DFT results

Crystal; Space group; Case; Functional; Remark; Result; expt.
Y6NiGe2; P-62m; -2% biaxial strain in the (10-10) plane; r²SCAN; -; "c-axis lattice parameter 4.145 Å; ρ 5.513 g/cm^3; mean distance to the closest neighbouring atom 2.968 Å; minimum first-shell coordination distance d_min of Y 2.854 Å; longest Y bond length in the first coordination shell 3.548 Å; ε_zz (z normal to the (101̄0) plane) 2.307 %"; -
tetragonal BeHg₄Se₅; I4̄, No. 82; -1.6% biaxial strain parallel to (100); r²SCAN; -; "c-axis lattice parameter 5.898 Å; ρ 7.642 g/cm^3; mean distance to the closest neighbouring atom 2.450 Å; minimum first-shell coordination distance d_min of Be 2.243 Å; longest Be bond length in the first coordination shell 2.250 Å; ε_zz (z normal to the (100) plane) 2.030 %"; -
CeLaCd3Pb3; P-4m2; -1.2% biaxial strain in the (100) plane; r²SCAN; -; "c-axis lattice parameter 9.455 Å; ρ 9.575 g/cm^3; mean distance to the closest neighbouring atom 3.314 Å; minimum first-shell coordination distance d_min of Pb 3.296 Å; longest Pb bond length in the first coordination shell 3.429 Å; ε_zz (z normal to the (100) plane) 1.217 %"; -
triclinic C₁₈H₁₆N₄O₂; P1̄, No. 2; at a pressure of 2 GPa; r2SCAN+D3(BJ); doubtful; c-axis lattice parameter 9.907 Å; C18H16N4O2 (P-1): a = 5.416, b = 7.29, c = 10.426 Å (single crystal, 293 K, single-crystal X-ray diffraction, on the paper's own axes)
La2Pd3CuGa4; P-4m2; -0.8% uniaxial strain along [100]; r²SCAN; -; "c-axis lattice parameter 10.04 Å; ρ 8.073 g/cm^3; mean distance to the closest neighbouring atom 2.672 Å; minimum first-shell coordination distance d_min of Cu 2.504 Å; longest Cu bond length in the first coordination shell 2.516 Å; average Poisson strain 0.277 %"; -
tetragonal Fe₅Pt₂PdNi₂; P4/mmm, No. 123; +1.2% biaxial strain parallel to (100); GGA-PBEsol; -; "c-axis lattice parameter 18.21 Å; ρ 11.79 g/cm^3; mean distance to the closest neighbouring atom 2.542 Å; minimum first-shell coordination distance d_min of Fe 2.498 Å; longest Fe bond length in the first coordination shell 2.672 Å; ε_zz (z normal to the (100) plane) -0.731 %"; -
trigonal CsKSeF₆; P312, No. 149; -; HSE; doubtful: two programs disagree under PBEsol; c-axis lattice parameter 5.892 Å; -
tetragonal UCo₅Si₃; P4/mmm, No. 123; +0.75% biaxial strain parallel to (001); GGA-PBEsol; doubtful; c-axis lattice parameter 7.424 Å; -
rhombohedral Hf₄AuCu₂Ga; R3̄m, No. 166; -; r²SCAN; doubtful: two programs disagree under PBEsol; c-axis lattice parameter 22.78 Å; -
4Hb-TaSe2; P63/mmc; -1.6% uniaxial strain along [11-20]; r2SCAN+D3(BJ); -; "c-axis lattice parameter 25.28 Å; ρ 8.647 g/cm^3; mean distance to the closest neighbouring atom 2.584 Å; minimum first-shell coordination distance d_min of Se 2.582 Å; longest Se bond length in the first coordination shell 2.600 Å; average Poisson strain 0.321 %"; "unstrained TaSe2 (4Hb, P63/mmc): a = 3.46, c = 25.188 Å; unstrained TaSe2 (α): density 8.6 g/cm³"
rhombohedral HgMg₄Se₂Te₃; R3m, No. 160; uniaxial strain ε = -1.6% along [112̄0]; r²SCAN; -; "c-axis lattice parameter 54.63 Å; ρ 4.511 g/cm^3; mean distance to the closest neighbouring atom 2.691 Å; minimum first-shell coordination distance d_min of Hg 2.678 Å; longest Hg bond length in the first coordination shell 2.796 Å; average Poisson strain 0.523 %"; -
MnRh5Cu2; I4/mmm; +0.8% biaxial strain in the (100) plane; r²SCAN; -; "c-axis lattice parameter 14.78 Å; ρ 10.86 g/cm^3; mean distance to the closest neighbouring atom 2.628 Å; minimum first-shell coordination distance d_min of Rh 2.619 Å; longest Rh bond length in the first coordination shell 2.685 Å; ε_zz (z normal to the (100) plane) -0.908 %"; -
hexagonal N; P6₃/mmc, No. 194; at a pressure of 1 GPa; HSE06+D3; doubtful: two programs disagree under rev-vdW-DF2; c-axis lattice parameter 7.117 Å; N2 (β, hexagonal, P63/mmc) at ambient pressure: a = 4.047, c = 6.683 Å
scheelite-type LuVO₄; I4₁/a, No. 88; uniaxial strain ε = +1.6% along [100]; r²SCAN; -; "c-axis lattice parameter 10.96 Å; ρ 7.011 g/cm^3; mean distance to the closest neighbouring atom 1.827 Å; minimum first-shell coordination distance d_min of O 1.726 Å; longest O bond length in the first coordination shell 1.736 Å; average Poisson strain -0.548 %"; LuVO4 (zircon-type, I41/amd): density 6.266 g/cm³ (single crystal, 296 K, X-ray density, single-crystal X-ray diffraction)
tetragonal Mg₂Hg₂ZnTe₅; I4̄m2, No. 119; -; GGA-PBEsol; doubtful; c-axis lattice parameter 31.94 Å; -
FeS; P-6m2; at 6 GPa; GGA-PBEsol; "not the ground state; doubtful"; c-axis lattice parameter 2.891 Å; -
rhombohedral NaTbSe₂; R3̄m, No. 166; -3% biaxial strain parallel to (112̄0); GGA-PBEsol; -; "c-axis lattice parameter 20.01 Å; ρ 5.854 g/cm^3; mean distance to the closest neighbouring atom 2.825 Å; minimum first-shell coordination distance d_min of Se 2.806 Å; longest Se bond length in the first coordination shell 2.976 Å; ε_zz (z normal to the (112̄0) plane) 1.749 %"; unstrained NaTbSe2 (NaFeO2 type, R-3m): a = 4.142, c = 20.8 Å
tetragonal SrAg₄; I4/mmm, No. 139; +1.6% biaxial strain parallel to (100); r²SCAN; -; "c-axis lattice parameter 12.30 Å; ρ 7.408 g/cm^3; mean distance to the closest neighbouring atom 2.860 Å; minimum first-shell coordination distance d_min of Sr 3.360 Å; longest Sr bond length in the first coordination shell 3.843 Å; ε_zz (z normal to the (100) plane) -3.059 %"; -
rhombohedral Ba₃Be₃As₂PH₃; R3, No. 146; +2.4% biaxial strain parallel to (101̄0); HSE; -; "c-axis lattice parameter 15.29 Å; ρ 4.645 g/cm^3; mean distance to the closest neighbouring atom 1.946 Å; minimum first-shell coordination distance d_min of H 1.463 Å; longest H bond length in the first coordination shell 1.464 Å; ε_zz (z normal to the (101̄0) plane) -1.084 %"; -
tetragonal BaSr₂Ti₃O₉; P4/mmm, No. 123; +1% biaxial strain parallel to (100); GGA-PBEsol; -; "c-axis lattice parameter 11.88 Å; ρ 5.433 g/cm^3; mean distance to the closest neighbouring atom 2.122 Å; minimum first-shell coordination distance d_min of Ba 2.779 Å; longest Ba bond length in the first coordination shell 2.848 Å; ε_zz (z normal to the (100) plane) -0.615 %"; -
rhombohedral Nb₂Co₃Cu; R3̄m, No. 166; -1% biaxial strain parallel to (101̄0); r²SCAN; -; "c-axis lattice parameter 11.34 Å; ρ 9.426 g/cm^3; mean distance to the closest neighbouring atom 2.467 Å; minimum first-shell coordination distance d_min of Nb 2.719 Å; longest Nb bond length in the first coordination shell 2.925 Å; ε_zz (z normal to the (101̄0) plane) 0.792 %"; -
anti-K2NiF4-type Ca₄As₂O; -; +0.75% biaxial strain parallel to (100); HSE; -; "c-axis lattice parameter 15.55 Å; ρ 3.357 g/cm^3; mean distance to the closest neighbouring atom 2.588 Å; minimum first-shell coordination distance d_min of O 2.266 Å; longest O bond length in the first coordination shell 2.290 Å; ε_zz (z normal to the (100) plane) -0.283 %"; unstrained Ca4As2O (I4/mmm): c = 15.449 Å
KLaSn2O6; P4/mmm; -1.2% uniaxial strain along [100]; r²SCAN; -; "c-axis lattice parameter 8.194 Å; ρ 6.367 g/cm^3; mean distance to the closest neighbouring atom 2.181 Å; minimum first-shell coordination distance d_min of O 2.009 Å; longest O bond length in the first coordination shell 2.088 Å; average Poisson strain 0.276 %"; -
hexagonal YZnSn; P6₃/mmc, No. 194; +1% biaxial strain parallel to (0001); r²SCAN; doubtful: the k-mesh, or the interpolation on it, may be too coarse; "c-axis lattice parameter 7.431 Å; minimum first-shell coordination distance d_min of Y 3.240 Å; longest Y bond length in the first coordination shell 3.240 Å; ε_zz (z normal to the (0001) plane) -1.309 %"; -